Computed values

orthorhombic ordered Ge0.25Si0.75O2 [Cmmm, no. 65], neutral vacant Si site (Vac_{Si}) (site 2 of 2), 24-atom cell by r2SCAN -> net spin magnetisation per cell 3.969 μB, max. atomic spin moment ms 0.555 μB
half-Heusler MgCuSn by PBE -> V/N 20.3 Å³/atom [lab value: volume = 20.09 Å³/atom (diffraction)]
alpha-PbO2-type GeO2 [Pbcn], (010) surface, 5.4 Å film by PBE -> E_surf 0.99 J/m2
HfZrV2S8, 2D sheet by PET-OMat-S (machine-learned potential) -> ΔE_mix vs. isostructural 2D HfVS4 and 2D ZrVS4 0.340 meV per atom
cubic ordered Si0.125Ge0.875 [P-43m, no. 215] by MACE-MPA-0 (machine-learned potential) -> bulk elastic modulus 75 GPa
rock-salt sodium bromide [Fm-3m, no. 225], (001) facet, 11.9 Å film by HSE06@PBE -> computed smallest valence-to-conduction band gap at the same k-point 5.408 eV [lab value: bulk NaBr (Fm-3m): band gap = 7.4 eV]
MnNiAlSi [F-43m], (110) surface, 6.0 Å film by PBE (remark: doubtful) -> E_vac − EF 4.67 eV
tetragonal Si4C3Ge [I-42m, no. 121], P atom occupying a C lattice site (P_{C}) (site 1 of 2), 1 in 12 by PET-OMat-S (machine-learned potential) -> ΔE_sub -0.09 eV
α-diplatinum silicide, neutral interstitial H atom (H_{i}), 24-atom cell, Pt-rich by PET-MAD-S 1.6 (machine-learned potential) (remark: doubtful) -> E_f 1.61 eV
L12 PdAu3 [Pm-3m], (111) surface, 4.7 Å film by PBEsol -> E_surf 1.25 J/m2
AuGe2, slab cut parallel to the (311) plane, about 8 Å thick, with Al for the outermost Ge by PBEsol -> E_vac − EF 4.41 eV
cubic ordered Sn0.625Ge0.375 [P-43m, no. 215] by PBEsol (remark: doubtful) -> near-Fermi-level density of states (DOS, window half-width ≈ 0.4 eV) 0.096 states/eV per atom
orthorhombic PdNiSi2 [Pmn21, no. 31], (100) facet, 6.8 Å film by r2SCAN+rVV10 -> E_surf 1.91 J/m2
monoclinic Cu2InGaO4 [P2/m, no. 10] by LDA -> computed largest energy gap near the Fermi level 0.641 eV, computed energy gap between occupied and unoccupied states 0.641 eV
Zr4Al3 [Cmmm] by PBE -> near-Fermi-level density of states (DOS, window half-width ≈ 0.4 eV) 0.596 states/eV per atom
cubic Li2AgCd [F-43m, no. 216], (110) facet, 11.4 Å film by PBEsol (remark: doubtful) -> near-Fermi-level density of states (DOS, window half-width ≈ 0.2 eV) 0.396 states/eV per atom
rhombohedral SbVC2 [R3m, no. 160], 2D sheet, 3 layers by HSE06 -> computed energy gap 0.21 eV
orthorhombic Cd2ZnSeTe2 [Imm2, no. 44], (010) facet, 10.9 Å film by LDA -> mean NN distance 2.591 Å, z_max − z_min of the slab's atomic positions 9.326 Å, minimum atomic pair distance r_min 2.432 Å
LiGaSSe [Pmn21] by PBEsol -> a 3.873 Å, lattice parameter b 8.293 Å, length of lattice vector c 5.406 Å
Au2Al, slab cut parallel to the (110) plane, about 9 Å thick, with Hf for the outermost Al by LDA -> near-Fermi-level density of states (DOS, window half-width ≈ 0.2 eV) 0.437 states/eV per atom
BiSbSeTe2, neutral vacant Te site (Vac_{Te}) (next to 2 Bi and 1 Sb) in a sheet, 20-atom cell, from the pure elements by LDA (remark: doubtful: it includes the strain energy of another functional's geometry) -> E_f 1.41 eV
rhombohedral KBr (potassium bromide) [R-3m, no. 166], under -2.4% of biaxial strain in the (111) plane by PBE -> computed largest energy gap near the Fermi level 4.354 eV, computed energy gap between occupied and unoccupied states 4.354 eV [lab value: unstrained KBr (phase not stated): band gap = 7.4 eV (single crystal, direct)]
orthorhombic Mn2S3O [Pmn21, no. 31] by PBEsol (remark: not the ground state) -> V/N 15.2 Å³/atom
Ti2Cl3Br3 [Pm] by PBE+D3(BJ) -> mean separation ⟨d⟩ between bromine and its 2 closest neighbors 2.559 Å